DFT results

Within DFT (r2SCAN), tetragonal In3LiP2Se2 [P-4m2] is found to have an energy of formation of -0.7 eV/atom.
Mg3CdO4 [C2/m] was studied in DD-r2SCANH, where its calculated smallest direct gap equals 5.673 eV.
Within hybrid DFT (HSE06), tetragonal BiLiCa [I4/mmm] (at the lattice parameters of CaMgBi) (remark: without LO-TO splitting) is found to have a top optical phonon of 282 cm-1.
Within SCAN, MgYSn2 [P4/mmm] is found to have a density of states within about 0.2 eV of the Fermi level of 0.436 states/eV per atom and a mean Fermi velocity of 7.561 10⁵ m/s.
orthorhombic InSc2YN4 [Cmmm] was studied in PET-OMAD-S (machine-learned potential), where its lowest optical phonon at the zone centre (negative if imaginary) equals 124.7 cm⁻¹.
Within DFT (PBEsol), monoclinic Mn2Pb2S3Te [Pm] is found to have a volume of 25 Å³/atom.
Within hybrid DFT (HSE06), tetragonal ZnCs2F5 [P4/mmm] is found to have a density of states within about 0.4 eV of the Fermi level of 0.421 states/eV per atom, a shear modulus (Hill average) of 11.11 GPa, a Young's modulus (Hill average) of 28.32 GPa, an elastic constant C11 of 34.02 GPa, an elastic constant C12 of 6.43 GPa and an elastic constant C13 of 15.58 GPa.
trigonal Nb2HfTe6 [P-31m] was studied in vdW-DF-cx, where its density of states within about 0.2 eV of the Fermi level equals 0.619 states/eV per atom.
trigonal Mn3MoGe2C2 [P3m1] was studied in DFT (r2SCAN), where its volume equals 12 Å³/atom.
rhombohedral ZnCd2CaTe4 [R3m] was studied in PET-MAD-S 1.6 (machine-learned potential), where its lowest optical phonon at the zone centre (negative if imaginary) equals 16.52 cm⁻¹.
cubic In2Cu6N [Fm-3m] was studied in DFT (r2SCAN), where its energy of formation equals 0.2 eV/atom.
Within HISS, CuPdAs [P4/nmm] is found to have a density of states within about 0.2 eV of the Fermi level of 0.342 states/eV per atom.
rutile GeO2 [P4_2/mnm] (shear strain of +6.75% between the [001] and [110] directions) was studied in DFT (PBEsol), where its energy relative to the unstrained cell equals 19.58 meV/atom and its shear stress equals 9.861 GPa.
As measured, MoN (P63mc) has a volume of 10.01 Å³/atom (diffraction). Within r2SCAN+D3(BJ), hexagonal MoN [P6_3/mmc] is found to have a volume of 10 Å³/atom.
triclinic CsSiS3 [P-1] (-1.5% [100] uniaxial strain) was studied in DFT (r2SCAN), where its lowest optical phonon at the zone centre (negative if imaginary) equals 52.71 cm⁻¹, its mean electronic relative permittivity equals 4.241 and its long-wavelength refractive index (mean over directions) equals 2.059.
Within DFT (r2SCAN), tetragonal HgLiCsS2 [I-4m2] is found to have a volume of 26 Å³/atom.